Calculated properties

PET-OMat-S (machine-learned potential) predicts that trigonal LaCaNaF6 in No. 143 has an average volume per atom of 13.8 Å^3/atom. MACE-MPA-0 (machine-learned potential) predicts that rhombohedral Zn2Cd2S3Te in No. 160 (-3% biaxial strain in the (0001) plane) has a lowest ω_opt(Γ) (< 0 if imaginary) of 23.33 cm⁻¹. TM gives orthorhombic WMoB in No. 63 (on the lattice of NbWB) a DOS within ~0.2 eV of EF of 0.438 states/eV per atom. optB88-vdW predicts that rhombohedral Al4CuCaGe2 in No. 166 has a theoretical band gap of 0.00 eV. SOGGA11 gives orthorhombic NiCoRhTi in No. 47 a DOS within ~0.4 eV of EF of 1.098 states/eV per atom, a near-EF spin polarization of -32.43 %, a largest local spin magnetic moment μ_spin of 1.132 μ_B and an excess enthalpy over a mechanical mixture of P4/mmm TiRhCo2 and P4/mmm TiRhNi2 of 3.382 meV atom⁻¹. r²SCAN+SOC gives orthorhombic RuW3 in No. 71 a ΔEf of 0.17 eV atom⁻¹. HSE gives tetragonal CuAgBa2 in No. 123 a theoretical band gap of 0.00 eV. PET-OMAD-S (machine-learned potential) gives Ag2PdSn in P4/mmm an incompressibility of 115 GPa. MACE-MPA-0 (machine-learned potential) gives tetragonal Ag2NiGd3 in No. 123 an incompressibility of 65 GPa. HSE gives tetragonal digallium pentatelluride in No. 87 (-1.2% biaxial strain in the (001) plane) a theoretical minimum direct energy gap of 1.606 eV. Experimentally, Ga2Te5 (I4/m) has a smallest direct gap of 1.36 eV (film, optical absorption corrected for scattering). r²SCAN predicts that tetragonal ZnMgGeSe4 in No. 82 (on the lattice of ZnCdGeSe4) has an εs of 8.4. HSE predicts that YInSe3 in R3c has a theoretical band gap of 1.73 eV.